When HfO2 (monoclinic, P21/c) is measured, the smallest direct gap is 5.61 eV (powder, 300 K, diffuse reflectance). Within LDA, hafnium(IV) oxide [No. 137] is found to have a calculated lowest direct bandgap of 4.628 eV. AgGaOSe [No. 160] (in the AgGaOS lattice) was studied in PBE (remark: doubtful), where its average Fermi velocity equals 4.610 10⁵ m/s. Within PBE, Ca2BiNbO6 [I4/m] is found to have a directional harmonic mean hole mass ⟨1/mh*⟩⁻¹ of 0.429 m₀. Within r2SCAN, BaCl₂F₂Sr [No. 74] is found to have a directional harmonic mean hole mass ⟨1/mh*⟩⁻¹ of 1.684 m₀. Within GFN1-xTB (tight binding), normal spinel magnesium gallium oxide (external pressure of 3 GPa) is found to have a V/N of 11 Å^3/atom. Fe2SSe [P4mm] was studied in rev-vdW-DF2, where its a-axis lattice constant equals 3.615 Å, its c equals 5.210 Å, its ρ equals 5.433 g/cm3 and its mean NN distance equals 2.194 Å. As measured, LiCoO2 (R-3m) has a volume of 8.06 Å³/atom (diffraction). O2-type lithium cobalt dioxide was studied in PBEsol, where its V/N equals 8 Å^3/atom. In experiments on Mo (Im-3m), the volume is 15.59 Å³/atom (diffraction). Within PBE, molybdenum is found to have a V/N of 16 Å^3/atom. Al₂BaO₆Zr [No. 123] was studied in PBE, where its electron effective mass m* equals 0.60 m₀. Within HSE06@PBE, spinel CdIn2O4 [Fd-3m] (-3% biaxial strain in the (110) plane, other dimensions held) is found to have a calculated lowest direct bandgap of 2.619 eV. In2ClI [Amm2] was studied in rev-vdW-DF2, where its calculated lowest direct bandgap equals 1.252 eV. Within PET-OMat-S (machine-learned potential), GePt₂ [No. 194] (external pressure of 3 GPa) is found to have a V/N of 16 Å^3/atom. CuPtW₂ [No. 25] was studied in SevenNet-l3i5 (machine-learned potential) (remark: without LO-TO splitting), where its highest phonon wavenumber at q = 0 (without LO–TO splitting) equals 221 1/cm. PdAu [R-3m] (+2.4% biaxial strain in the (10-10) plane) was studied in PBE, where its V/N equals 17 Å^3/atom. C₃Si₂Ti [No. 156] (+3% [0001] uniaxial strain) was studied in PET-OMat-S (machine-learned potential), where its strain energy equals 11.14 meV/atom and its axial stress under uniaxial loading (tensile positive) equals 10.51 GPa. Within HSE06@PBE, CdO₄SiZn [No. 74] is found to have a calculated energy gap of 3.4 eV.